Computed values

1. LiBS2 in #122: PBEsol bulk modulus 73 GPa
2. NbPdCu4 intermetallic in #216: PET-OMat-S (machine-learned potential) cell volume per atom 13.2 Å^3/atom
3. LaAuS2 (lanthanum gold sulfide) in #11, uniaxial [100] strain of +3.6%: PBEsol frequency of the lowest Γ-point optical mode (negative values denote imaginary frequencies) 12.17 1/cm, orientationally averaged electronic relative permittivity ε_r,∞ 6.324, directionally averaged long-wavelength refractive index 2.515
4. Al2S2BrI in #25: r2SCAN+D4 (remark: without LO-TO splitting) highest optical phonon frequency at Γ 406 1/cm
5. β-HgCu2I4 in #121: r2SCAN+D3(BJ) formation enthalpy -0.45 eV per atom
6. Na2CsBN2 in #139: r2SCAN (remark: doubtful) effective mass of electrons 0.58 mₑ
7. MgZnO2 (magnesium zinc oxide) in #59, +1% biaxial strain parallel to (100): optB88-vdW total energy per atom referenced to zero strain 2.182 meV per atom, mean in-plane stress (negative in compression) 3.575 GPa
8. AuCoS2 (gold cobalt sulfide) in #166: CAM-B3LYP cell volume per atom 17.1 Å^3/atom
9. PdFeOTe in P4/nmm, -1% uniaxial strain along [110]: PBEsol+DMFT largest persistent d-electron local moment in the paramagnet 3.083 μB, max. instantaneous d moment 3.230 μB
10. BeZnTe2 (beryllium zinc telluride) in #31: WC (remark: doubtful: it includes the strain energy of another functional's geometry) ΔE (vs. P-4m2 phase) -6.42 meV per atom
11. 3R-WSe2 in R3m: rVV10 (remark: without LO-TO splitting) highest optical phonon frequency at Γ 287 1/cm; vs observed: WSe2 (P63/mmc): highest zone-centre phonon = 310 cm⁻¹ (resonant Raman scattering)
12. InGaAlSb3 (indium gallium aluminum antimonide) in #8: SOGGA mixing energy relative to Ga2AlSb3 and In2AlSb3 in the Cm structure 4.082 meV per atom
13. ZnSiN2 in #122: PBEsol directionally averaged long-wavelength refractive index 2.286, optical anisotropy Δn (n_e − n_o) -0.031; vs observed: ZnSiN2 (Pna21): refractive index = 2.179 (film, at 676.4 nm, in the basal plane, TE min guided mode, assumed to be n_x)
14. Cd3BeTeS3 in #160: PET-MAD-S 1.6 (machine-learned potential) formation enthalpy -0.77 eV per atom
15. Li3TaO4 (lithium tantalum oxide) in #121, using the Li3VO4 cell parameters: PBEsol low-frequency dielectric constant 5.8
16. Li3AgBr4 (lithium silver bromide) in #121: PBEsol theoretical band gap 3.23 eV
17. MgC2 (magnesium carbide) in #136, +0.8% biaxial strain parallel to (110): r2SCAN (110) out-of-plane strain -0.223 %
18. LaScIn2O6 (lanthanum scandium indium oxide) in #148, uniaxial [11-20] strain of -1.6%: PBEsol frequency of the lowest Γ-point optical mode (negative values denote imaginary frequencies) 103.5 1/cm, orientationally averaged electronic relative permittivity ε_r,∞ 4.247, directionally averaged long-wavelength refractive index 2.061
19. InCa2SbO6 in #12, +0.8% biaxial strain parallel to (100): r2SCAN low-frequency dielectric constant 35.4
20. In4PAsSb2 in #38: PBEsol (remark: without LO-TO splitting) highest optical phonon frequency at Γ 279 1/cm
21. LiHF in #12: DSH theoretical smallest direct gap 13.77 eV
22. chalcopyrite MgSiN2 in I-42d: DD-RSH-CAM theoretical band gap 5.71 eV; vs observed: MgSiN2 (Pna21): band gap = 5.6 eV (X-ray emission and absorption)
23. Ba2HfS4 (barium hafnium sulfide) in #139, -2.25% biaxial strain parallel to (001): r2SCAN total energy per atom referenced to zero strain 13.19 meV per atom, mean in-plane stress (negative in compression) -3.589 GPa
24. Sr2GeO4 in P21/m: r2SCAN avg. 1NN shell distance (O site) 1.762 Å